| Crystal | Symmetry | System | Method | Remark | Result | experiment |
|---|---|---|---|---|---|---|
| monoclinic NbHfCa2N4 | #10 | - | MACE-MPA-0 (machine-learned potential) | - | modulus of rigidity (Hill average) 116.6 GPa; Hill-averaged Young's modulus 284.0 GPa; ν (Hill average) 0.217; polycrystalline longitudinal sound velocity 6.979 km s⁻¹; polycrystalline shear wave velocity 4.194 km s⁻¹; Debye temperature from elastic constants 591.0 K | - |
| orthorhombic Ga2RhZn3 | #71 | - | optB86b-vdW | - | theoretical Eg 0.00 eV | - |
| triclinic BiIrSr2O6 | #2 | on the lattice of Ba2IrBiO6 | HSEsol | doubtful | theoretical Eg 0.82 eV | - |
| AlB2N3 | Imm2 | -1% biaxial strain in the (010) plane | HSE06 | - | theoretical Eg^dir 4.715 eV | - |
| tetragonal RuMo2Ti2 | #139 | - | HSE06 | - | volume per atom 15.0 Å³ per atom | - |
| orthorhombic ordered Ga0.2Al0.8N | #71 | - | SCAN | doubtful: it includes the strain energy of another functional's geometry | formation enthalpy -1.25 eV atom⁻¹ | - |
| ilmenite-type MgGeO3 | R-3 | -0.5% uniaxial strain along [0001] | HSE06 | - | theoretical Eg 5.94 eV | unstrained MgGeO3 (Pbca): optical gap 5.68 eV (polycrystal, 295 K, diffuse reflectance) |
| orthorhombic TaZr3CN3 | #38 | - | r²SCAN+SOC | - | volume per atom 11.9 Å³ per atom | - |
| Mn2GaGe | I4mm | - | PET-OMat-S (machine-learned potential) | - | incompressibility 125 GPa | - |
| orthorhombic MoSc2N4 | #70 | - | HSE06 | - | theoretical Eg 1.54 eV | - |
| monoclinic AgP2 | #14 | - | GW (G0W0 from PBEsol) | - | theoretical Eg 0.98 eV | - |
| MgScRhSn | F-43m | - | PBEsol | - | direction-averaged Drude plasma frequency 5.396 eV; mean ρ0 × λ over crystal directions 10.61 10⁻¹⁶ Ω m²; ν (Hill average) 0.410 | - |
| trigonal BiHg4Sb7 | #156 | - | PBEsol | - | density of states N(E) averaged over approximately EF ± 0.4 eV 0.357 states/eV per atom; Γ-point frequency of the computational cell's topmost phonon branch 143.4 cm-1; alloy formation enthalpy from the P-3m1 parent compounds HgSb2 and HgBi2 1.454 meV per atom | - |
| monoclinic K4HClBr2 | #10 | - | M06-SX | - | theoretical Eg^dir 5.159 eV | - |
| CaLiSb | I4/mmm | - | HSE06 | - | C44 10.94 GPa; ν (Hill average) 0.270; polycrystalline longitudinal sound velocity 4.175 km s⁻¹; polycrystalline shear wave velocity 2.345 km s⁻¹; Debye temperature from elastic constants 261.1 K | - |
| monoclinic BiYK2Te4 | #10 | - | AM05 | - | volume per atom 36.0 Å³ per atom | - |
| rhombohedral GaB3As4 | #160 | at 10 GPa | r2SCAN | - | softest optical mode frequency at q = 0 (negative if unstable) 66.28 cm-1 | - |
| cubic ordered Ti0.5Zr0.5Mo2 | #216 | - | HSE06 | - | theoretical Eg 0.00 eV | - |
| α-Ge3N4 | - | +2.4% uniaxial strain along [11-20] | r2SCAN | - | volume per atom 12.5 Å³ per atom | - |
| Ti3Mo2WB6 | C2 | - | PBEsol | - | Debye temperature from elastic constants 815.3 K | - |
| trigonal Ga5InP3Sb3 | #156 | on the lattice of InAl5P3Sb3 | MACE-MPA-0 (machine-learned potential) | without LO-TO splitting | highest phonon wavenumber at q = 0 (without LO–TO splitting) 341 cm-1 | - |
| tetragonal In2SbSe | #123 | - | HSE06 | - | C33 92.74 GPa; C44 25.52 GPa; ν (Hill average) 0.289; polycrystalline longitudinal sound velocity 3.753 km s⁻¹; polycrystalline shear wave velocity 2.043 km s⁻¹; Debye temperature from elastic constants 227.9 K | - |
| hexagonal AlHf4SiC2 | #187 | - | rSCAN | - | density of states N(E) averaged over approximately EF ± 0.2 eV 0.360 states/eV per atom | - |
| rhombohedral ZnCd2CaS4 | #160 | - | r2SCAN | - | softest optical mode frequency at q = 0 (negative if unstable) 23.26 cm-1 | - |
| orthorhombic In3Co4Ge | #47 | - | rVV10 | doubtful: it includes the strain energy of another functional's geometry | formation enthalpy 0.15 eV atom⁻¹ | - |
| tetragonal InB3As4 | #115 | - | r2SCAN | - | formation enthalpy 0.06 eV atom⁻¹ | - |
| rhombohedral ordered In0.25Ga0.75N | #160 | +0.75% shear strain between [1-100] and [11-20] | GW (G0W0 from r²SCAN) | - | theoretical Eg 1.63 eV | In0.25Ga0.75N (alloy, wurtzite, P63mc): band gap 2.71 eV (film, spectroscopic ellipsometry) |
| Ti6IrBi | Pm-3 | +1.5% biaxial strain in the (001) plane | vdW-DF | - | density of states N(E) averaged over approximately EF ± 0.2 eV 1.162 states/eV per atom | - |
| Y6Co4NiPd | I4/mmm | -2.4% uniaxial strain along [100] | r²SCAN+rVV10 | - | net spin moment 0.19 μB per atom | - |
| Ba2SeTe | P4/mmm | - | LDA | - | theoretical Eg 1.64 eV | - |
| monoclinic NbBiO4 | #13 | on the lattice of InNbO4 | evGW0@r²SCAN | - | theoretical Eg^dir 3.356 eV | NbBiO4 (P-1): optical gap 3.36 eV (at an unstated temperature, by diffuse reflectance, on a polycrystal) |
| Hf4TaW3Si4 | I-42m | -2.25% biaxial strain in the (001) plane, other dimensions held | r2SCAN | doubtful | density of states N(E) averaged over approximately EF ± 0.4 eV 0.416 states/eV per atom | - |